First-principles data

N12 run on Zr4CN [I-4m2] finished: volume per atom = 16 Å³/atom
PBEsol run on ordered Cu2Zn0.5Cd0.5SiS2Se2 [P1], +1% uniaxial strain along [010] finished: volume per atom = 20 Å³/atom
r2SCAN run on γ-TeO2 finished: volume per atom = 16 Å³/atom; vs experiment: volume = 15.23 Å³/atom (diffraction)
optB88-vdW run on NbRuIrCu [Pmmm] finished: volume per atom = 15 Å³/atom
HSE06+D3 run on CSe2 [Pbcn] finished: volume per atom = 34 Å³/atom
HSE06 run on AlB3As4 [R3m], +3% uniaxial strain along [1-100] finished: volume per atom = 16 Å³/atom
PBEsol run on ordered AgCd0.5Zn1.5GaS4 [P1], at 8 GPa finished: volume per atom = 19 Å³/atom
SevenNet-l3i5 (machine-learned potential) run on Fe2Ru4InGa [P4/mmm] finished: volume per atom = 14 Å³/atom
r2SCAN run on Rh4AuMg3 [I41/amd], at 5 GPa finished: volume per atom = 14 Å³/atom
PBEsol run on Cr2Ir2Co2GaSi [P-4m2] finished: volume per atom = 12 Å³/atom
r2SCAN run on InTlF6 [R-3] finished: volume per atom = 15 Å³/atom
PBEsol run on ScIn2YN4 [Pmm2] finished: volume per atom = 16 Å³/atom
rev-vdW-DF2 run on TaSn2PtS8 [P2/m], -1% biaxial strain in the (001) plane finished: volume per atom = 21 Å³/atom
PET-OMat-S+D3(BJ) (machine-learned potential) run on Bi2SbTe3 [P-3m1], -3% uniaxial strain along [0001] finished: volume per atom = 33 Å³/atom
r2SCAN run on Nb2Ti3V4 [P-3m1], -1% biaxial strain in the (0001) plane finished: volume per atom = 15 Å³/atom
r2SCAN run on Ag2SnSe2Te [Cmc21], at 1.5 GPa finished: volume per atom = 29 Å³/atom
PBEsol run on Ti3Al7 [C2/m] finished: volume per atom = 16 Å³/atom
r2SCAN run on YIn2AlN4 [P4/mmm] finished: volume per atom = 12 Å³/atom
CHGNet 0.3.0+D3(BJ) (machine-learned potential) run on Zn4AlGaO7 [P63/mmc], -1.5% biaxial strain in the (0001) plane finished: volume per atom = 11 Å³/atom
LDA run on MgVSe2 [C2/m] finished: volume per atom = 19 Å³/atom
rVV10 run on FePt5Zn4 [P4/mmm] finished: volume per atom = 15 Å³/atom
rev-vdW-DF2 run on In3PAsSb [P3m1] finished: volume per atom = 31 Å³/atom
r2SCAN run on Mg3CdGeO6 [R3m] finished: volume per atom = 12 Å³/atom
EAM (force field) run on FePt2Ni [P4/mmm] finished: volume per atom = 13 Å³/atom
PET-OMat-S (machine-learned potential) run on Al3NbMo4 [P4/mmm], -0.5% biaxial strain in the (100) plane finished: volume per atom = 16 Å³/atom
r2SCAN run on NaSr2Fe2N3 [Cc] finished: volume per atom = 16 Å³/atom
SevenNet-l3i5 (machine-learned potential) run on In3Ga4P4As3 [R3m], -4.5% biaxial strain in the (0001) plane finished: volume per atom = 23 Å³/atom
r2SCAN run on GeSc2S2Te2 [Pmm2], at 0.5 GPa finished: volume per atom = 25 Å³/atom
PET-OMat-S (machine-learned potential) run on FeCoSn [P3m1] finished: volume per atom = 14 Å³/atom
r2SCAN run on HfWSiGe [P21/m] finished: volume per atom = 16 Å³/atom
PET-OMat-S (machine-learned potential) run on TiCrIrZn [F-43m], -1% uniaxial strain along [001] finished: volume per atom = 14 Å³/atom
PET-OMat-S (machine-learned potential) run on Cd6BeS3Te4 [R3m], at 4 GPa finished: volume per atom = 28 Å³/atom